[DFT-PBEsol] Mg3SeTe2 (space group Imm2), +3% uniaxial strain along [100]: unit cell dimension a = 4.574 Å, b-axis lattice constant = 13.34 Å, lattice parameter c = 6.096 Å, calculated density = 3.635 g/cm3, mean nearest-neighbor separation = 2.654 Å, distance from magnesium to the closest atom in its first coordination shell = 2.577 Å
[DFT-PBEsol] TaNb2P3 (space group P-6m2, no. 187): E_f = -1.07 eV/atom
[rev-vdW-DF2] WMo3Te8 (space group Imm2), at 4.5 GPa: directionally averaged hole effective mass (harmonic mean) = 0.741 mₑ
[DFT-PBEsol] Na3Sb (space group Pmm2, no. 25), uniaxial strain ε = +0.8% along [010]: calculated band gap = 0.00 eV; vs experiment: Na3Sb (hexagonal, P63/mmc): band gap = 1.1 eV (n-type photocathode)
[DFT-PBEsol] Zn3PSb (space group Pmm2, no. 25): E_f = 0.01 eV/atom
[DFT-PBEsol] AlPO4 (space group I-4): Hill shear modulus = 21.52 GPa, Hill Young's modulus E_H = 47.30 GPa, elastic modulus C11 = 64.55 GPa, elastic modulus C12 = -26.55 GPa, elastic modulus C13 = 13.11 GPa; vs experiment: AlPO4 (α-quartz type, P3121): shear modulus = 33.02 GPa (298 K, Hill average from single-crystal constants, ultrasonic pulse)
[PET-OMat-S (machine-learned potential)] CoNiCu (space group Imm2, no. 44): lowest q = 0 optical phonon frequency ν_opt (minus sign if imaginary) = 165.9 cm⁻¹
[DFT-PBE] ZrNb5N6 (space group Cmmm), at 9 GPa: volume per atom = 10.7 Å³ per atom
[MACE-MPA-0 (machine-learned potential)] WMoTe4 (space group P-6m2) (remark: doubtful: it includes the strain energy of another functional's geometry): E_f = -0.20 eV/atom
[DFT (LDA)] NbCr2Si6 (space group C222, no. 21), under biaxial strain of +2% in the (001) plane: DOS near E_F (about ±0.2 eV) = 0.430 states/eV per atom
[GW (G0W0 from LDA)] CsBa2PCl2 (space group P-6m2): calculated min. direct gap = 2.339 eV
[DFT-PBE] Mo2S3Se, atomically thin sheet (remark: doubtful): ionization energy = 5.96 eV
[PET-OMAD-S (machine-learned potential)] ZrTi6N7 (space group C2/m): incompressibility = 259 GPa
[DFT-PBE] ZrTaC2 (space group Pmmm, no. 47): DOS near E_F (about ±0.2 eV) = 0.424 states/eV per atom
[DFT-r2SCAN] MnBr2, sheet: conduction band minimum below the vacuum level = 3.87 eV
[HSE06@PBE] MgSnO2 (space group P4mm, no. 99): calculated band gap = 2.80 eV
[PBE+D3(BJ)] zinc-blende GaP (space group F-43m): calculated min. direct gap = 1.893 eV; vs experiment: smallest direct gap = 2.9 eV (0 K)
[WC] InAlO3 (space group R3c): calculated band gap = 2.38 eV
[DFT-PBE] CuCo2Ge2 (space group Pmma, no. 51), under biaxial strain of +0.8% in the (100) plane: volume per atom = 13.1 Å³ per atom
[DFT-PBE] ScVFe4 (space group P-3m1, no. 164): largest local spin magnetic moment μ_spin = 1.800 μ_B
[r2SCAN+D3(BJ)] GeHfO4 (space group P63mc): lowest q = 0 optical phonon frequency ν_opt (minus sign if imaginary) = -33.11 cm⁻¹, average electronic part of the relative permittivity = 2.212, mean long-wavelength refractive index = 1.487, birefringence Δn (n_e − n_o) = 0.002
[GW (G0W0 from PBEsol)] Al2CS (space group R3m, no. 160), uniaxial strain ε = +1% along [1-100]: calculated min. direct gap = 2.623 eV
[DFT (LDA)] NiPS3 (space group C2/m, no. 12), uniaxial strain ε = -0.5% along [100] (remark: doubtful: the gap is so narrow that the bands may be crossed or inverted): calculated band gap = 0.11 eV; vs experiment: unstrained NiPS3 (monoclinic, C2/m): optical gap = 1.6 eV
[DFT-PBEsol] HfZrS2Se2, atomically thin sheet, isotropic in-plane strain of +1%: calculated min. direct gap = 0.693 eV
[EAM (force field)] Ti3TaCo12 (space group R-3m), +2.4% biaxial strain in the (0001) plane, other dimensions held: E(ε) − E(0) = 16.80 meV/atom, mean in-plane normal stress in the tension-positive convention = 8.424 GPa
[MS2] VPt7Si5Ge3 (space group Pm, no. 6) (remark: doubtful: it includes the strain energy of another functional's geometry): E_f = -0.50 eV/atom
[HSE06@PBE] Si2GeO6 (space group C222), -1% biaxial strain in the (001) plane: calculated min. direct gap = 6.696 eV
[DFT-PBE] cubic BaZrO3 (space group Pm-3m, no. 221): volume per atom = 15.1 Å³ per atom; vs experiment: volume = 14.73 Å³/atom (diffraction)
[DFT-r2SCAN] BaSrHf2O6 (space group Fm-3m) (remark: doubtful: it includes the strain energy of another functional's geometry): E_f = -3.72 eV/atom
[GW (G0W0 from PBE)] demicheleite-(Cl) (BiSCl), uniaxial strain ε = -4.5% along [010]: calculated band gap = 2.65 eV; vs experiment: unstrained BiSCl (Pnma): band gap = 1.89 eV (experimental value quoted from Springer Materials)
[PET-OMat-S (machine-learned potential)] HfTa2NbN4 (space group P-6m2, no. 187), under biaxial strain of +3.6% in the (0001) plane: E(ε) − E(0) = 50.92 meV/atom, mean in-plane normal stress in the tension-positive convention = 19.74 GPa
[PBE+D3(BJ)-ATM] Ag3NbSe4 (space group P-43m, no. 215) (remark: without LO-TO splitting): highest optical phonon frequency at Γ = 273 cm⁻¹